Calculated properties

When Ba2LaRuO6 (P-1) is measured, the ordered moment is 1.96 μB (powder, for Ru, neutron diffraction). Ba2LaRuO6 (#2) was studied in r2SCAN (remark: not the ground state), where its maximum local spin moment equals 1.820 Bohr magnetons.

Within r2SCAN, Co2Ni7 (#162) is found to have a density of electronic states g(E) within roughly 0.2 eV on either side of the Fermi level of 0.994 states/eV per atom, a DOS spin polarization near EF of -70.64 % and a maximum local spin moment of 1.965 Bohr magnetons.

Within HSE06, a neutral sulfur monovacancy (site 1 of 4) in CdZn6S7 (#5) (28-atom cell, from the pure elements) (remark: doubtful: it includes the strain energy of another functional's geometry) is found to have an E_f of 3.35 eV.

The (11-20) surface plane of ordered Mg0.4Cd0.6S (#166) (3.8 Å film) was studied in r2SCAN, where its ionization potential (IP) equals 5.76 eV.

Within r²SCAN+D4, an antimony-for-tellurium substitution in ordered HgSe0.5Te0.5 (#122) (1 in 8) (remark: doubtful: it includes the strain energy of another functional's geometry) is found to have a substitutional energy of 1.00 eV.

A gold-for-rhodium substitution in Hf3FeRh2 (#123) (1 in 8) was studied in PET-OMat-S (machine-learned potential), where its substitutional energy equals 1.17 eV.

Within r2SCAN, a (110) thin film of TaNbSi (about 9 Å thick ({112} on the underlying tetragonal axes), with Hf for the outermost Ta) is found to have a WF of 3.52 eV.

The (100) surface plane of KHI2 (#140) (11.8 Å film) was studied in HSE06, where its calculated min. direct gap equals 4.800 eV.

The (010) surface plane of HfZr2MoC4 (#12) (6.4 Å film) was studied in r2SCAN, where its density of electronic states g(E) within roughly 0.2 eV on either side of the Fermi level equals 0.336 states/eV per atom.

Within PBEsol, the (110) surface plane of V2Sn (#139) (6.9 Å film) is found to have an E_surf of 1.68 J m⁻².

Within HSE06+D3(BJ), Hf substituting for V in NiV2Se6 (C2/m) (1 in 6) is found to have a substitutional energy of -1.42 eV.

Within PBEsol, the (10-10) surface plane of NaHoS2 (#166) (4.5 Å film) (remark: not the ground state) is found to have a maximum local spin moment of 3.794 Bohr magnetons.

Within r2SCAN, the (010) surface plane of RbAgH2Br4 (#23) (12.1 Å film) is found to have an ionization potential (IP) of 6.08 eV.

A (010) film of Ca2MnO4 (about 14 Å thick (on the ordered crystal's own axes)) was studied in LDA, where its ionization potential (IP) equals 4.41 eV.

Within LDA, a mercury-for-aluminum substitution (5-fold site) in andalusite (Al2SiO5) (1 in 8) is found to have a net magnetic moment of the simulation cell (spin only) of 0.999 Bohr magnetons and a maximum local spin moment of 0.269 Bohr magnetons.

Within OFR2, the (110) surface of Au5Cu (P4/mmm) (8.1 Å film) is found to have a calculated bandgap of 0.00 eV.